Within WC, Sr2HfSnO6 (space group I4/m) is found to have a computed band gap of 4.14 eV.

Within LDA, C₇Nb₃Ta₂V₂ (space group R3m) (uniaxial [0001] strain of -3%) is found to have a computed band gap of 0.00 eV.

Within HSE06@PBE, beta-Ga₂Se₃ is found to have a computed band gap of 1.95 eV. In experiments on it, the band gap is 1.96 eV (β, 300 K, indirect, electroabsorption).

AuCs₃Se (space group P6₃/mmc) (lattice parameters set to Cs₃AuS values) was studied in rSCAN, where its computed band gap equals 1.76 eV.

VNbO4 (space group I-4m2) (spins ferromagnetic) was studied in PBE, where its computed band gap equals 0.00 eV.

Within PBE0@PBE, Bi₂Sb₂SnTe₇ (space group P3m1) ((0001) in-plane biaxial strain of +1.6%) (remark: doubtful: the step to a band edge, which was taken from another method's bands, may not hold here) is found to have a computed band gap of 0.68 eV.

Within HSE06, chalcopyrite CuInSe₂ is found to have a computed band gap of 0.74 eV. In experiments on it, the band gap is 1.04 eV (chalcopyrite, single crystal, 300 K, spectroscopic ellipsometry).

Within HSE06, Ge₂Se₃Sn₂Te (space group P4/mmm) (at a pressure of 0.5 GPa) is found to have a computed band gap of 0.00 eV.

Within HSE06@PBE, GeSi5N8 (space group Pm) (+2.4% biaxial strain in the (010) plane, other dimensions held) is found to have a computed band gap of 5.03 eV.

cubic O₃SnSr (space group Pm3̄m) was studied in GW (G₀W₀@PBE), where its computed band gap equals 3.58 eV. When O3SnSr (Pnma) is measured, the band gap is 4.0 eV (approximate value).

Within PBE, perovskite FeO₃Ti is found to have a computed band gap of 0.00 eV.

Within GW (G₀W₀@PBE), BiClTe (space group P6₃mc) is found to have a computed band gap of 1.83 eV. In experiments on it, the band gap is 0.77 eV (an absorption edge that doping may raise slightly, at 5 K, by infrared transmission, on thin flakes).

Within PBEsol, Pb₃SSe₂ (space group Immm) is found to have a computed band gap of 0.17 eV.

InP was studied in rev-vdW-DF2, where its computed band gap equals 0.40 eV. Experiment gives it a band gap of 1.41 eV.

Ga3AlAs3Sb (space group Cm) (+1.8% shear strain between [010] and [100]) was studied in PBEsol, where its computed band gap equals 0.32 eV.

HfO₈TiZr₂ (space group C222) was studied in HSE06, where its computed band gap equals 4.58 eV.

Within PBE, Ag₃Li (space group P6₃/mmc) ((0001) plane strained biaxially by +3%, remaining dimensions unchanged) is found to have a computed band gap of 0.00 eV.

BaO₆SrTi₂ (space group P4/mmm) (uniaxial [001] strain of -1%) was studied in PBE0, where its computed band gap equals 4.02 eV. Experiment gives Ba0.5Sr0.5TiO3 (alloy, Pm-3m) an optical gap of 3.05 eV (film, spin-coated at 5500 rpm on Si, annealed at 850 C, Tauc plot from reflectance).

Within TPSS, HfN (space group P63/mmc) (+3% biaxial strain in the (0001) plane) is found to have a computed band gap of 0.00 eV. In the lab, unstrained HfN (Fm-3m) shows a band gap of 0 eV (a metal, no gap).

Within PBEsol, Bi₂La₃O₉Ti (space group Cmmm) is found to have a computed band gap of 0.00 eV.

InN₄Sc₂Y (space group I4̄m2) was studied in LAK, where its computed band gap equals 1.40 eV.

Within LDA, BiNbO₆Pb₂ (space group Pmm2) is found to have a computed band gap of 1.24 eV.

Within rev-vdW-DF2, BGaN₂ (space group P6̄2m) (at a pressure of 2 GPa) is found to have a computed band gap of 2.09 eV.

Within PBEsol, CCa₃S (space group Pm3̄m) is found to have a computed band gap of 0.00 eV.

Within HSE06@PBE, a two-dimensional crystal of CdCl₂ is found to have a computed band gap of 5.18 eV.

AlGaN₂ (space group P3m1) ((0001) in-plane biaxial strain of +1.5%) was studied in PBEsol, where its computed band gap equals 2.68 eV.

Li₈OS₃ (space group Pm3̄m) ((001) in-plane biaxial strain of +2.25%) was studied in GW (G₀W₀@PBEsol), where its computed band gap equals 4.60 eV.

Within HSE03, Hg₄MgSeTe₄ (space group I4̄) is found to have a computed band gap of 0.34 eV.

Within AM05, CdHgTe₃Zn (space group Imm2) is found to have a computed band gap of 0.45 eV.

O₂Zr (space group P4₂/nmc) (uniaxial [110] strain of +2%) was studied in GW (G₀W₀@PBE), where its computed band gap equals 5.29 eV. When unstrained O2Zr (tetragonal, P42/nmc) is measured, the band gap is 5.8 eV.

CoFeNiPt (space group Pmm2) was studied in r2SCAN, where its computed band gap equals 0.00 eV.

Within LDA, CrGaO₃ (space group R3c) is found to have a computed band gap of 1.22 eV.